Q: What does DFT (r2SCAN) give for Tl₅Y₃S₁₂ (space group C2) (remark: the magnetic order is undecided)?
A: The highest magnetic moment on any atom is 0.18 μ_B, the net magnetization is 0.01 T and the ferromagnetic stabilization energy relative to the lowest competing magnetic order is -17 meV per magnetic atom.

Q: What does r2SCAN+U give for La₂CuCrO₆ (space group P1̄)?
A: The G is 53 GPa and the elastic modulus is 143 GPa.

Q: What does r2SCAN+rVV10 give for La₂ZnNiS₆ (space group Pmc2₁)?
A: The net magnetic moment μ is 0.00 μB per atom.

Q: What does r2SCAN+U+rVV10 give for V(AsO₄)F (space group P4₁)?
A: The D_calc is 3.97 g/cc and the energy above the convex hull of competing phases is 63 meV atom⁻¹.

Task: estimate the DFT (r2SCAN) result for Y₅C₃As (space group Cmcm).
Answer: cell volume per atom 19.5 Å3/atom

Task: estimate the r2SCAN+rVV10 result for R-Nb₂O₅ (space group C2/m) (non-spin-polarized).
Answer: cell volume per atom 13.9 Å3/atom
Experimentally, Nb2O5 (C2/m) has a volume of 14.64 Å³/atom (diffraction).

Task: estimate the hybrid DFT (HSE06) result for RbBaHgSb (space group P4/nmm).
Answer: calculated min. direct gap 1.40 eV and calculated band gap in the presence of spin-orbit coupling 1.11 eV

Task: estimate the DFT (r2SCAN) result for AlNb₃O₆ (space group P1).
Answer: net magnetic moment μ 0.00 μB per atom

Task: estimate the hybrid DFT (HSE06) result for BeB2C4 (space group Cm).
Answer: calculated min. direct gap 1.12 eV

Q: What does DFT-PBEsol give for V₄AlC₄ (space group I4/m)?
A: The bulk modulus K is 243 GPa.

Q: What does r2SCAN+rVV10 give for a (001)-oriented surface of AgMn₂AlTe₄ (space group P4̄m2)?
A: The surface energy σ is 0.15 J m-2.

Task: estimate the r2SCAN+U+rVV10 result for Nb₂VO₇ (space group P4/mmm).
Answer: D_calc 4.61 g/cc and energy above the convex hull of competing phases 196 meV atom⁻¹

Task: estimate the r2SCAN+rVV10 result for GeIr₂O₇ (space group P4̄2₁m) (remark: the magnetic order is undecided).
Answer: net magnetic moment μ 0.00 μB per atom

Task: estimate the DFT (r2SCAN) result for MnNi₃Al₂ (space group P4/mmm).
Answer: D_calc 6.60 g/cc, energy above the convex hull of competing phases 30 meV atom⁻¹, E_coh 4.59 eV atom⁻¹ and density of states at the Fermi level 0.50 per eV per atom

Task: estimate the DFT (r2SCAN) result for ZnZrN₂ (space group Pna2₁).
Answer: bulk modulus K 143 GPa

Q: What does r2SCAN+rVV10 give for Ge2MoO7 (space group P21)?
A: The calculated min. direct gap is 1.63 eV.

Q: What does hybrid DFT (HSE06) give for CsCr₂F₆ (space group Imma)?
A: The calculated band gap is 0.34 eV.

Q: What does r2SCAN+rVV10 give for Re₃HSe₄ (space group Cmcm)?
A: The bulk modulus K is 54 GPa.

Task: estimate the DFT (r2SCAN) result for K₉MnGa₄O₁₀(OH)₄F₄ (space group C222).
Answer: D_calc 2.89 g/cc, energy above the convex hull of competing phases 63 meV atom⁻¹ and E_coh 4.03 eV atom⁻¹

Q: What does r2SCAN+DMFT at 600 K with U = 6.3 eV and a fixed double counting, paramagnetic give for Fe₆SiB (space group P2₁/m) (u: 6.3, double counting: fixed, bands: r2scan, kelvin: 600)?
A: The DMFT gap in the paramagnetic phase is 0.0 eV, the maximum persistent local moment μ_loc (one Cartesian component, paramagnetic DMFT) is 1.57 μ_B and the highest DMFT-calculated instantaneous local moment along the quantization axis is 2.24 μ_B.

Q: What does DFT (r2SCAN) give for V₄MnFe₂ (space group I4/mmm)?
A: The highest magnetic moment on any atom is 2.51 μ_B, the net magnetization is 0.37 T and the abs((N_↑ − N_↓)/(N_↑ + N_↓)) at EF is 9 %.

Task: estimate the DFT (r2SCAN) result for CaFe₂Ge₂ (space group C2/m).
Answer: highest magnetic moment on any atom 2.68 μ_B, net magnetization 0.00 T, abs((N_↑ − N_↓)/(N_↑ + N_↓)) at EF 0.00 % and ferromagnetic stabilization energy relative to the lowest competing magnetic order -41 meV per magnetic atom

Q: What does hybrid DFT (HSE06) give for Cs₃SI (space group P4/nmm)?
A: The calculated band gap is 2.64 eV.

Q: What does DFT (r2SCAN) give for SrGaS₃ (space group C2)?
A: The E_form is -1.42 eV atom⁻¹.

Task: estimate the DFT (r2SCAN) result for Ru₂O₃ (space group Pbcn).
Answer: D_calc 8.26 g/cc and E_coh 5.16 eV atom⁻¹

Q: What does hybrid DFT (HSE06) give for Ca₄V₃O₇ (space group R3̄)?
A: The calculated band gap is 3.24 eV.

Task: estimate the r2SCAN+rVV10 result for CdAlSbSe (space group Cc).
Answer: net magnetic moment μ 0.00 μB per atom

Q: What does DFT (r2SCAN) give for dolomite-type MgSn(BO₃)₂?
A: The net magnetic moment μ is 0.00 μB per atom.

Task: estimate the DFT (r2SCAN) result for Ca2TiO4 (space group Pbam).
Answer: cell volume per atom 12.1 Å3/atom

Q: What does r2SCAN+DMFT at 600 K with a fixed double counting, paramagnetic give for Mn₂C (space group Pbcn) (double counting: fixed, bands: r2scan, kelvin: 600)?
A: The DMFT gap in the paramagnetic phase is 0.0 eV, the local magnetic moment at long times in dynamical mean-field theory is 1.58 μ_B and the DMFT local moment μ_loc (instantaneous) is 2.48 μ_B.

Q: What does r2SCAN+rVV10 give for a (100)-oriented surface of Li₃CuTe₂ (space group P4̄m2)?
A: The surface energy σ is 0.40 J m-2.

Task: estimate the r2SCAN+rVV10 result for Ag₃RuCl₆ (space group P6₃/m).
Answer: cell volume per atom 21.2 Å3/atom